First-principles data

Formula & Space group & System & measured & Functional & Remark & Result \\
\hline
Mn8CaS16 & No. 164 & (0001) surface plane, 4 S termination above 4 Mn & - & r²SCAN+rVV10 & - & surface formation energy 0.21 J/m2 \\
Sr3BaF8 & No. 221 & K substituting for Ba (K_Ba) & - & DFT-HSE06 & further charges may be stable & (−/0) defect level above the top of the valence band 0.99 eV; (−/0) defect level below the bottom of the conduction band 7.64 eV \\
clinopyroxene MgGeO3 & C2/c & interstitial Ge & - & DFT-HSE06 & further charges may be stable & (2+/4+) defect level above the top of the valence band 1.77 eV; (2+/4+) defect level below the bottom of the conduction band 2.82 eV; (0/2+) defect level above the top of the valence band 3.12 eV; (0/2+) defect level below the bottom of the conduction band 1.47 eV \\
Mg2GeO4 & Pnma & Al on Ge's site & - & r²SCAN with HSE06 band edges & further charges may be stable & emission linewidth at room temperature for electron capture by the 0 charge state 0.75 eV \\
MgGeN2 & No. 122 & Mg-on-Ge antisite defect (Mg_Ge) & - & r²SCAN with HSE06 band edges & further charges may be stable & N_unpaired (q = -1) 1; N_unpaired (q = -2) 0.00 \\
IrSiS & No. 14 & Cl substituting for S (Cl_S) & - & r²SCAN with HSE06 band edges & further charges may be stable & (0/+) defect level above the top of the valence band 1.78 eV; (0/+) defect level below the bottom of the conduction band 0.04 eV \\
VMn2F6 & No. 136 & Mn–V exchange defect, charge: 0 & - & r²SCAN+U & - & ΔE for site exchange of a nearby atom pair -0.01 eV \\
tetragonal BaTiO3 & P4mm & P on O's site, site 1b at 0.5 0.5 0.04 & - & r²SCAN with HSE06 band edges & further charges may be stable; By its imaginary polar vibration the perfect crystal would distort at 0 K, and these numbers are for the undistorted form & emission FWHM at room temperature for hole capture in charge state -1 0.56 eV \\
AuCuBr2Cl2 & No. 15 & - & - & r²SCAN+rVV10 & - & minimum Cu–Cl interatomic distance 2.32 Å; minimum Au–Cl interatomic distance 2.34 Å; minimum Cu–Br interatomic distance 2.40 Å \\
HfNb2C2 & Immm & neutral Hf vacancy, Hf-rich & - & DFT-r2SCAN & - & formation energy before geometry optimization 6.28 eV; Δμ_tot 0.0 μ_B \\
TaNb4C5 & Immm & (011) surface, ending in half a plane of C over Nb, C, Nb, C and Ta & - & DFT-r2SCAN & - & direction-averaged surface stress (tensile positive) 1.6 N/m \\
3R-MoSe2 & - & As substituting for Se (As_Se), site 3a at 0 0 0.42 & - & DFT-HSE06 & - & (−/0) defect level above the top of the valence band 0.08 eV; (−/0) defect level below the bottom of the conduction band 1.33 eV \\
CaGeP2O8 & No. 15 & (20-1) surface plane, half a layer of CaO2 termination above 2 O, P, GeO2, P, 2 O, CaO2 and 2 O & - & DFT-r2SCAN & - & average surface energy of the two slab faces 0.87 J/m2; filled surface-state level above Ev 0.82 eV; energy of the lowest unoccupied surface state below the CBM 1.04 eV; mean tensile surface stress τ (in-plane average) 1.1 N/m \\
Ba2MgSi2O7 & C2/c & Al on Mg's site, in the growth that favours it most & - & r²SCAN with HSE06 band edges & - & formation energy for EF in the middle of the band gap -1.22 eV \\
CuAg2AsS4 & No. 82 & (110) surface plane, S termination above AgCu, from the bulk band edges & - & DFT-HSE06 & - & electron affinity 5.21 eV \\
C6H5Cl2NaO4S & No. 14 & self-trapped hole (STH) & - & r²SCAN+rVV10 & - & polaron stabilization energy 0.29 eV; Et − Ev 0.70 eV; energy cost of the lattice distortion 0.41 eV; hopping energy barrier E_hop 0.07 eV \\
Al2Ag2Se3S & No. 5 & Al vacancy (V_Al) & - & r²SCAN with HSE06 band edges & - & N_unpaired (q = -3) 0.00 \\
diamond-cubic C & - & vacancy-assisted diffusion of substitutional Ga on C sites, q=-2, unpaired electrons: 1 & - & DFT-r2SCAN & r2SCAN's barrier changed by -0.39 eV from the smaller supercell to the larger, so it may not be converged in the cell's size; this method missed its lab check & migration energy barrier for 3D percolation 8.17 eV \\
HfScCuS4 & No. 74 & Mg substituting for Cu (Mg_Cu), in the growth that favours it most & - & r²SCAN with HSE06 band edges & further charges may be stable & E_form at the VBM (q = +1) -0.81 eV; E_form at the VBM (q = 0) 0.09 eV \\
MnSiO3 & No. 15 & (010) surface plane, MnO2 termination above Mn, from the bulk band edges & - & DFT-HSE06 & - & electron affinity 2.32 eV \\
h-BN & - & vacancy-Al pair (V_B–Al_B) & - & DFT-HSE06 & Al_B–v_B(-2) has rearranged away from the named sites & total magnetic moment in charge state -2 1 μ_B \\
PdI2O6 & No. 61 & interstitial Pd (Pd_i), in equilibrium with the phases into which the crystal would decompose & - & r²SCAN+rVV10 with HSE06 band edges & - & formation energy for EF in the middle of the band gap 2.73 eV \\
NbO2 & No. 88 & (110) surface plane, O termination above O and Nb & - & DFT-r2SCAN & - & E_vac − EF 3.81 eV \\
TiP2S6 & No. 43 & (111) surface plane, half a layer of S termination above P and, on the other side, half a layer of S termination above S, S, S and TiP & - & DFT-r2SCAN & - & average surface energy of the two slab faces 0.20 J/m2; mean tensile surface stress τ (in-plane average) 0.1 N/m \\
ZrKCsS3 & No. 15 & K vacancy (V_K) & - & r²SCAN+rVV10 with HSE06 band edges & further charges may be stable & (+/3+) defect level above the top of the valence band 0.25 eV; (+/3+) defect level below the bottom of the conduction band 2.75 eV; (−/0) defect level above the top of the valence band 0.80 eV; (−/0) defect level below the bottom of the conduction band 2.20 eV \\
Rb2CdSe2O6 & No. 166 & In substituting for Cd (In_Cd), in the growth that favours it most & - & r²SCAN with HSE06 band edges & - & formation energy for EF in the middle of the band gap 0.23 eV \\
27R-SiC & No. 160 & Al substituting for C (Al_C), site 3a at 0 0 0.03 & - & r²SCAN with HSE06 band edges & - & (+/3+) defect level above the top of the valence band 0.97 eV; (+/3+) defect level below the bottom of the conduction band 1.95 eV \\
ZnO & - & C hopping between interstitial positions, q=+2 & - & DFT-r2SCAN & - & migration energy for two-dimensional diffusion in the (0 0 1) plane 1.04 eV; upper bound on the 3D migration barrier 1.22 eV \\
corundum (Al2O3) & - & Fe interstitial (Fe_i), in the growth that favours it most & - & r²SCAN with HSE06 band edges & further charges may be stable & E_form at the VBM (q = +4) -5.16 eV; E_form at the VBM (q = +3) -4.59 eV; E_form at the VBM (q = +2) -2.51 eV; E_form at the VBM (q = +1) 2.45 eV; E_form at the VBM (q = 0) 8.98 eV; E_form at the VBM (q = -1) 17.33 eV \\
beta-TeO2 & Pbca & - & optical gap = 3.7 eV (optical absorption) & r²SCAN+rVV10 & - & calculated VBM–CBM gap 2.56 eV \\
InSr3O & No. 221 & (110) surface plane, 2 Sr termination above SrInO & - & r²SCAN+rVV10 & - & E_vac − EF 2.74 eV \\
ZnCdMg2Se4 & No. 121 & Al substituting for Zn (Al_Zn) & - & DFT-HSE06 & - & (0/+) defect level above the top of the valence band 2.68 eV; (0/+) defect level below the bottom of the conduction band 0.04 eV \\